r²SCAN predicts that CoBe2Al3 (space group C2/m) has a formation energy of -0.18 eV atom⁻¹.
LDA gives Ge in Si(001) under +4% strain exposed to Sb at Δμ_Sb = −0.03 eV a surface energy γ of 0.445 J m-2, an average surface stress of 0.444 N/m, a distance in chemical potential to a phase boundary of 0.87 eV and a segregation energy (E_segr) of -0.0581 eV.
r²SCAN+D4 gives Zn2P2S6 (space group C2/m) a formation energy of -0.53 eV atom⁻¹.
r²SCAN+rVV10 predicts that a CaAlSiH(01-12) slab (space group P3m1) (remark: may be polar) has a surface energy of 1.07 J m-2.
r²SCAN+rVV10 gives a Cs2ThB6O12(0001) slab (space group R-3) a surface energy of 0.23 J m-2.
Measurements on VP (P63/mmc) find a volume of 13.62 Å³/atom (diffraction). r²SCAN predicts that NiAs-type vanadium monophosphide (space group P6_3/mmc) (spin-paired calculation) has a volume of 13.3 Å3/atom.
RPBE gives SrYS2 (space group R-3m) (compare: mixture) a RPBE equilibrium volume of 24.62 Å3/atom and a RPBE enthalpy of formation ΔHf at 0 K of -1.955 eV atom⁻¹.
PBEsol with Hubbard-I f levels gives UZrB24 (space group R-3m) a theoretical band gap in the Hubbard-I approximation (zero or set by a 4f level) of 0.0 eV.
RPBE harmonic vibrations predicts that Pd(111) (ε = +2%, T = 180 °C) has a M-CO stretch of top-site CO of 448 1/cm and a C–O stretching wavenumber of CO adsorbed at a top site of 2053 1/cm.
optB86b-vdW gives TeSeI2 (space group R3m) a formation energy of -0.01 eV atom⁻¹.
r²SCAN gives PaIr3B2 (space group C2/m) a volumetric mass density of 16.34 g cm⁻³, a decomposition energy (negative if stable) of 324 meV/atom, a cohesive energy Ec of 7.04 eV atom⁻¹ and an electronic DOS g(EF) of 0.30 per eV per atom.
PBEsol interface lineup with HSE06 oxide band edges predicts that ZrN on 2.3 nm HfO2 and 0.7 nm SiO2, cap plane with 2 Al, oxygen plane with 3 vacant, contact plane with 4 vacant, second plane with 1 O has an effective work function (EWF) of 4.78 eV.
optB86b-vdW gives a Cu2CdI4(201) slab (space group C2/m) a surface energy of 0.24 J m-2.
GGA-PBE gives BaPtCd (space group Pnma) a volume of 27.1 Å3/atom.
r²SCAN predicts that Cs2Pb2O3 (space group I2_13) has a formation energy of -1.39 eV atom⁻¹.
r²SCAN gives K3BaH5 (space group P-3m1) a formation energy of -0.38 eV atom⁻¹.
RPBE predicts that a LaNiAl(100) slab (space group C2/m) has a DFT-RPBE adsorption energy Ead of molecularly adsorbed N2 of -0.70 eV.
r²SCAN+rVV10, averaged at 300 K predicts that seligmannite PbCuAsS3 has a direction-averaged hole mass of 0.92 m_e.
r²SCAN+rVV10 gives Cs3HF2 (space group I4/mmm) a volumetric mass density of 4.43 g cm⁻³, a decomposition energy (negative if stable) of 7 meV/atom and a cohesive energy Ec of 3.11 eV atom⁻¹.
PBEsol predicts that Al2O3: α-Al2O3 with 1 Hf, 2 O and 1 H added, and 1 Al removed, in charge state +2, structure 185eae has an energy relative to the initial configuration of -1.20 eV.
r²SCAN predicts that the (10-12) surface of BaCuAs (space group P63/mmc) has a valence band maximum below the vacuum level of 2.85 eV.
learned potential, on a structure that it relaxed and DFT didn't gives the (001) surface of ZrCuSn2 (space group P4/nmm) a MLIP adsorption energy of H (MLIP-relaxed structure, no DFT relaxation) of 0.04 eV, an E_ads of CH3 (MLIP energy and geometry, no DFT relaxation) of 0.50 eV and an E_ads(H) − E_ads(CH3) (ML potential energies and geometry, not DFT-relaxed) of -0.46 eV.
HSE gives Na2CoIrS4 (space group P-3m1) a theoretical band-gap energy of 1.67 eV.
Experimentally, Na3PO4 (tetragonal, P-421c) has a formation enthalpy of -2.484 eV/atom (298 K). r²SCAN predicts that sodium orthophosphate (space group I-43m) has a formation energy of -2.29 eV atom⁻¹.